formula  space group  system  functional  remark  result  experimental value
Sc2GaAs3  Cmcm  at 6 GPa  MACE-MPA-0 (machine-learned potential)  -  volume 22.4 Å³/atom  -
wurtzite CdS  -  -2.4% uniaxial strain along [0001]  PBE+D3  -  theoretical smallest direct gap 1.214 eV  unstrained CdS (P63mc): band gap 2.42 eV (bulk)
CdRbF3  Pm-3m  -0.75% biaxial strain in the (110) plane  PBE  -  lowest optical phonon at the zone centre (negative if imaginary) 54.38 cm⁻¹; mean electronic relative permittivity 2.391; long-wavelength refractive index (mean over directions) 1.546  -
CaF2  P4/mmm  -  HSE06@PBE  -  theoretical band gap 7.82 eV  CaF2 (Fm-3m): band gap 12.6 eV
Al3Cu  Pm-3m  -  SevenNet-0 (machine-learned potential)  -  energy of formation -0.03 eV/atom  -
Ag6GeMoS8  Pm  -  PET-OMat-S (machine-learned potential)  -  volume 23.3 Å³/atom  -
TiAlBaLaO6  F-43m  -  PBE  -  lowest optical phonon at the zone centre (negative if imaginary) -114.4 cm⁻¹  -
vacancy-ordered double perovskite TiCs2Cl6  -  on the lattice of Cs2ZrCl6  HSE06  -  theoretical smallest direct gap 3.647 eV  -
GaTlTe2  I4/mcm  -4.5% uniaxial strain along [001]  MACE-MPA-0 (machine-learned potential)  -  energy relative to the unstrained cell 12.59 meV/atom; uniaxial stress, positive in tension -2.640 GPa  -
L12 Cu3Au  Pm-3m  +1% uniaxial strain along [001]  PBEsol  -  volume 12.8 Å³/atom  unstrained Cu3Au (Pm-3m): volume 13.08 Å³/atom (diffraction)
WSSe  -  2D form, +0.8% biaxial strain in its plane  PBE0@PBE  doubtful  ionization energy 6.37 eV  -
MoReSn2S8  P3m1  -3% biaxial strain in the (0001) plane  LDA  -  density of states within about 0.4 eV of the Fermi level 0.314 states/eV per atom  -
Si-III  -  -  PBEsol  -  volume 18.0 Å³/atom  volume 18.26 Å³/atom (diffraction)
V2Nb2CN3  Imm2  +3% uniaxial strain along [001], other dimensions held  LDA+SOC  -  density of states within about 0.2 eV of the Fermi level 0.524 states/eV per atom  -
PdTiSi2  P2_1/m  +0.8% biaxial strain in the (100) plane  revPBE  -  density of states within about 0.2 eV of the Fermi level 0.347 states/eV per atom  -
β-In2Se3  -  +1.5% biaxial strain in the (0001) plane  PBE+D3(BJ)  -  strain normal to the (0001) plane -1.611 %  -
ordered PbS0.5Se0.5  P3m1  -  PBE  -  lowest optical phonon at the zone centre (negative if imaginary) 39.67 cm⁻¹  -
ordered Mo0.5W0.5Se2  P-6m2  -  rVV10  -  energy of formation -0.53 eV/atom  -
AgScRb2Br6  Fm-3m  +3% biaxial strain in the (111) plane  HSE06  -  theoretical band gap 4.07 eV  -
CrAuC2O6  R-3  -  WC  -  largest spin moment on one atom 2.718 μB  -
AlGa3In2As6  Cm  -  PBE  -  theoretical band gap 0.00 eV  -
Al9Sr5  R-3m  -  r²SCAN+rVV10  -  density of states within about 0.4 eV of the Fermi level 0.409 states/eV per atom  -
1T-HfS2  -  +1% uniaxial strain along [1-100]  LDA  -  hole mass (harmonic mean over directions) 0.629 m_e  -
Cs2GeCl6  Fm-3m  -0.75% biaxial strain in the (001) plane  PET-MAD-S 1.6 (machine-learned potential)  -  lowest optical phonon at the zone centre (negative if imaginary) 68.43 cm⁻¹  -